Calculated properties

B2 RuTi (Pm$\bar{3}$m)
functional: GGA-PBEsol
volume: 14.1 Å³/atom
measured: volume 14.42 Å³/atom (diffraction)

NbMo (Cmmm), -1.5% biaxial strain in the (100) plane
functional: SCAN
calculated energy band gap: 0.00 eV